Computed values

Compound & Symmetry & Case & Functional & Remark & Result & experimental value \\
\hline
SnWO5 & I4mm & - & MACE-MPA-0 (machine-learned potential) & without LO-TO splitting & highest zone-center phonon 929 cm⁻¹ & - \\
MnFeNiO4 & Imma & - & CHGNet 0.3.0 (machine-learned potential) & - & volume 10.9 Å³ per atom & - \\
trigonal ordered Sn₀.₂Si₀.₈C & No. 156 & - & SevenNet-l3i5 (machine-learned potential) & - & formation energy 0.05 eV per atom & - \\
orthorhombic CaCdAsBr & No. 25 & at 2 GPa & DFT-PBE & - & volume 25.3 Å³ per atom & - \\
RbAgCuBr4 & P42/mmc & - & MACE-MPA-0 (machine-learned potential) & - & volume 36.2 Å³ per atom & - \\
orthorhombic Mg₂FeCuSb₂ & No. 62 & - & DFT-PBE & - & magnetic moment 0.00 μB per atom & - \\
rock-salt manganese(II) sulfide & - & lattice parameters set to MnSe values & DFT-PBE & without LO-TO splitting & highest zone-center phonon 99 cm⁻¹ & unstrained MnS (rock salt, Fm-3m): highest zone-centre phonon = 185 cm⁻¹ (infrared reflectance) \\
cubic ordered BeTe₀.₇₅Se₀.₂₅ & No. 215 & - & revTPSS & - & hole mass (harmonic mean over directions) 0.301 m_e & - \\
orthorhombic SrAl₃Ga & No. 67 & - & PBE+D3(BJ) & - & calculated band gap 0.00 eV & - \\
AlAsO4 & P3221 & - & DFT-PBEsol & - & electron effective mass 0.50 electron masses & - \\
GeSi2O6 & C2 & -3% uniaxial strain along [100] & PBE0@PBE & - & calculated smallest direct gap 7.293 eV & - \\
cubic WRu₂ & No. 227 & lattice parameters set to TaRu₂ values & DFT-r2SCAN & - & calculated band gap 0.00 eV & - \\
monoclinic AlSc₂GaN₄ & No. 12 & - & DFT-PBEsol & doubtful & electron effective mass 0.43 electron masses & - \\
monoclinic scandium aluminate & No. 8 & - & DFT-HSE06 & - & calculated band gap 4.91 eV & - \\
WMo3S8 & Pmm2 & - & GFN1-xTB (tight binding) & doubtful: it relaxed to a cell whose proportions differ from the given one's by over 8%; without LO-TO splitting & highest zone-center phonon 428 cm⁻¹ & - \\
monoclinic Ta₃VO₁₀ & No. 6 & - & DFT-PBEsol & doubtful & electron effective mass 2.37 electron masses & - \\
antifluorite lithium oxide & - & +1.2% biaxial strain parallel to (001) & SevenNet-l3i5 (machine-learned potential) & - & lowest optical phonon at the zone centre (negative if imaginary) 350.7 cm⁻¹ & - \\
monoclinic Ga₇AlN₃As₅ & No. 8 & - & PBE+D3(BJ) & - & density of states within about 0.4 eV of the Fermi level 0.108 states/eV per atom & - \\
trigonal Ge₂SbAsTe₅ & No. 156 & - & HSE06@PBE & doubtful: the step to a band edge, which was taken from another method's bands, may not hold here & calculated smallest direct gap 0.452 eV & - \\
rhombohedral Ti₂VTa₂C₅ & No. 166 & -1.5% biaxial strain parallel to (0001) & DFT-PBEsol & doubtful: the k-mesh, or the interpolation on it, may be too coarse & density of states within about 0.2 eV of the Fermi level 0.319 states/eV per atom & - \\
rhombohedral YGaO₃ & No. 155 & - & DFT-PBE & - & calculated smallest direct gap 3.412 eV & - \\
Ni3AgIn2 & I4mm & - & SevenNet-0 (machine-learned potential) & - & lowest optical phonon at the zone centre (negative if imaginary) 57.48 cm⁻¹ & - \\
monoclinic ordered Mg₀.₅Zn₀.₅Te & No. 8 & - & r2SCAN+D3(BJ) & - & calculated smallest direct gap 2.149 eV & - \\
laitakarite (Bi₄Se₃) & - & - & GFN1-xTB (tight binding) & - & volume 27.5 Å³ per atom & volume = 30.08 Å³/atom (diffraction) \\